Within EAM (force field), TaMo in Cmme is found to have a V/N of 16.7 Å3/atom. Within PET-OMAD-S+D3(BJ) (machine-learned potential), CsCdSb in P6₃/mmc is found to have a shear modulus (VRH average) of 17.19 GPa, an E_VRH of 42.28 GPa, a C11 of 73.27 GPa, a C12 of 28.05 GPa, a C13 of 10.10 GPa and a C33 of 27.28 GPa. Within HISS, La₂Al₃Si in Pmm2 (remark: without LO-TO splitting) is found to have a highest-frequency Γ mode without LO–TO splitting of 433 cm-1. Within PET-MAD-S 1.6 (machine-learned potential), Mg₂Si in Fm3̄m is found to have a V/N of 21.1 Å3/atom. As measured, it has a volume of 21.34 Å³/atom (diffraction). SrIn₂PbCl₆ in R3 was studied in vdW-DF, where its formation energy from the elements equals -1.81 eV atom⁻¹. Within MACE-MPA-0 (machine-learned potential), K₂Bi₂O₅ in P1 is found to have a V/N of 21.1 Å3/atom. Sr₃Ga₂SnPb in Imm2 was studied in DFT (r2SCAN), where its density of states within about 0.2 eV of the Fermi energy equals 0.275 states/eV per atom. NbSiAs in P4/nmm (on the lattice of NbSiSb) was studied in hybrid DFT (HSE06) (remark: without LO-TO splitting), where its highest-frequency Γ mode without LO–TO splitting equals 340 cm-1. InNbO₄ in Pnc2 ((001) biaxial strain, ε = -1.2%) was studied in r2SCAN+D3(BJ) (remark: without LO-TO splitting), where its highest-frequency Γ mode without LO–TO splitting equals 852 cm-1. In the lab, unstrained InNbO4 (P2/c) shows a highest zone-centre phonon of 817 cm⁻¹ (powder, Raman spectroscopy). LaFeF₆ in Fm3̄m was studied in DFT (r2SCAN) (remark: without LO-TO splitting), where its highest-frequency Γ mode without LO–TO splitting equals 607 cm-1. Within HSE06+BSE, ordered Al₀.₅Ga₀.₅N in Pmn2₁ is found to have a refractive index at λ = 589 nm from the Bethe–Salpeter equation of 2.312. Within hybrid DFT (HSE06), LiAgGa₂S₄ in I4̄2m (+2.4% biaxial strain parallel to (001), zero out-of-plane strain) is found to have a calculated energy band gap of 2.35 eV. AlIn3Ge2S2 in C2 was studied in DFT (PBEsol), where its effective mass of electrons equals 0.04 m_0. Within r2SCAN+SOC, CaGe₂Al₂ in P4/nmm is found to have a density of states within about 0.2 eV of the Fermi energy of 0.304 states/eV per atom. K₄CdAs₂ in R3̄m (lattice fixed to that of K₄CdP₂) was studied in DFT (PBEsol), where its calculated energy band gap equals 0.76 eV. Pd₂PtSn₄ in C2/m was studied in AM05 (remark: doubtful: it includes the strain energy of another functional's geometry), where its formation energy from the elements equals -0.47 eV atom⁻¹. Within DFT (r2SCAN), ScInN2 in R-3m (at 6 GPa) is found to have a dilatation ΔV/V of -2.796 %. Within DFT (r2SCAN), WAl in P6̄m2 (lattice fixed to that of TiAl) is found to have a density of states within about 0.2 eV of the Fermi energy of 0.566 states/eV per atom and a ⟨vF⟩ of 6.557 10⁵ m/s. Within DFT (PBEsol), Sr₂NBr in R3m is found to have a mean long-wavelength refractive index of 2.275. Y2ZnIn in P4/mmm was studied in MACE-MPA-0 (machine-learned potential), where its wavenumber of the lowest-lying optical phonon at the Brillouin zone centre (negative if imaginary) equals 90.59 cm-1. Within hybrid DFT (HSE06), ordered Hg₀.₂Zn₀.₈Te in I4̄m2 (P = 6 GPa) (remark: without LO-TO splitting) is found to have a highest-frequency Γ mode without LO–TO splitting of 220 cm-1. ordered CdS₀.₂Se₀.₆Te₀.₂ in R3m was studied in DFT (PBEsol) (remark: without LO-TO splitting), where its highest-frequency Γ mode without LO–TO splitting equals 273 cm-1. Within HSE12s, ordered Ga₀.₂Al₀.₈N in R3m is found to have a calculated energy band gap of 4.25 eV. PtAlGe in F4̄3m was studied in hybrid DFT (HSE06), where its density of states within about 0.2 eV of the Fermi energy equals 0.327 states/eV per atom, its ⟨vF⟩ equals 9.478 10⁵ m/s, its shear modulus (VRH average) equals 32.89 GPa, its E_VRH equals 91.24 GPa, its C11 equals 165.8 GPa and its C12 equals 119.1 GPa.